Simulation summary

ZrPtSi2 in Pmn21
functional: DFT (PBEsol)
V/N: 15 A^3/atom

NiSb2 in Pnnm
functional: DFT-LDA
V/N: 20 A^3/atom
experimental value: volume = 19.00 Å³/atom (diffraction)

Fe3WCo2Ni2 in Cmm2
functional: MACE-MPA-0 (machine-learned potential)
V/N: 12 A^3/atom

rock-salt SrO in Fm-3m
functional: WC
V/N: 17 A^3/atom
experimental value: volume = 17.01 Å³/atom (diffraction)

CoNi3Al4 in Im-3m
functional: DFT-LDA
remark: doubtful
V/N: 11 A^3/atom

TaVO5 in P21/m
functional: r2SCAN meta-GGA
V/N: 13 A^3/atom
experimental value: TaVO5 (Pnma): volume = 16.19 Å³/atom (diffraction)

cubic CsO4Cl in F-43m
functional: MACE-MPA-0 (machine-learned potential)
V/N: 22 A^3/atom
experimental value: volume = 21.01 Å³/atom (diffraction)

ordered AlP0.25Sb0.25As0.5 in Pm
functional: r2SCAN meta-GGA
V/N: 24 A^3/atom